Calculated properties

Ca4MnNb3N8 [R-3m]; HSE; theoretical band gap 0.00 eV
CdO [P63mc]; HSE; theoretical band gap 1.04 eV [experiment: CdO (Fm-3m): band gap = 0.84 eV (100 K, thermoreflectance)]
Zn3Mg8Ba3 [Immm]; r²SCAN; theoretical band gap 0.00 eV
BiAg2GeSe4 [Pmn21]; r2SCAN+rVV10; theoretical band gap 0.00 eV